Computed values

Ta2Ti2Si3Ge in Pm, lattice parameters set to W2Ti2Si3Ge values | PBE | near-Fermi-level density of states (DOS, window half-width ≈ 0.2 eV) 0.595 states/eV per atom
Sr2Hg4TlIn in R-3m, uniaxial strain ε = -2.4% along [0001] | PBEsol | lattice parameter a 5.328 Å | unit cell dimension c 25.33 Å | crystal density 10.37 g/cm^3 | average distance from each atom to its closest neighbor 3.143 Å | distance from mercury to the closest atom in its first coordination shell 3.094 Å | first-shell Hg bond distance (max.) 3.721 Å
Sn2Si3 in R-3m, on the lattice of Ge2Si3 | PET-OMat-S (machine-learned potential) | minimum optical phonon frequency ω_min at the Γ point (imaginary modes negative) -41.98 cm^-1
TiNb4CN4 in C2/m | r²SCAN+rVV10 | near-Fermi-level density of states (DOS, window half-width ≈ 0.2 eV) 0.395 states/eV per atom
TiCo6Ge6 in P6/mmm | PBEsol | crystal density 8.577 g/cm^3 | average distance from each atom to its closest neighbor 2.416 Å | lattice parameter a 4.955 Å | unit cell dimension c 7.625 Å | mean distance between the titanium site and the 20 closest atoms 2.984 Å
FeNiO2 in P4/mmm | PBE | magnetic moment per atom 1.50 μB/atom
Sc2InN3 in P-3m1, at 4.5 GPa | MS2 | directional harmonic mean hole mass ⟨1/m_h*⟩⁻¹ 0.409 m_e
D022 VAl3 | LAK | ΔE_f -0.36 eV/atom [expt.: formation enthalpy = -111 kJ/mol (at 298 K, by calorimetry)]
AgHf2Sb3 in P-4m2 | PET-OMat-S (machine-learned potential) (remark: without LO-TO splitting) | highest phonon wavenumber at q = 0 (without LO–TO splitting) 165 cm^-1
Mn2PdSSe2 in P3m1 | PBE | calculated E_gap 0.00 eV
W2MoS6 in P3m1, -1.5% (0001) biaxial strain | GFN1-xTB (tight binding) (remark: doubtful: it relaxed to a cell whose proportions differ from the given one's by over 8%) | energy relative to the unstrained structure 5.492 meV atom⁻¹ | average in-plane stress (tensile positive) -3.530 GPa
GeTiO4 in P312, +1% biaxial strain in the (0001) plane | r²SCAN (remark: doubtful) | directional harmonic mean hole mass ⟨1/m_h*⟩⁻¹ 2.512 m_e
Ba2CoTaO6 in P4/mmm, pressure: 12 GPa | PBEsol | magnetic moment per atom 0.15 μB/atom
Ga4As3P in P-43m | PET-OMat-S+D3(BJ) (machine-learned potential) | minimum optical phonon frequency ω_min at the Γ point (imaginary modes negative) 66.36 cm^-1
MoP in P-6m2, uniaxial strain ε = +1.2% along [11-20] | PBE | mean atomic volume 14.6 Å³/atom [expt.: unstrained MoP (P-6m2): volume = 14.35 Å³/atom (diffraction)]
RbCaInP2 in P-4m2, -2.4% biaxial strain in the (001) plane | GW (G0W0 from PBE) | calculated E_gap 1.73 eV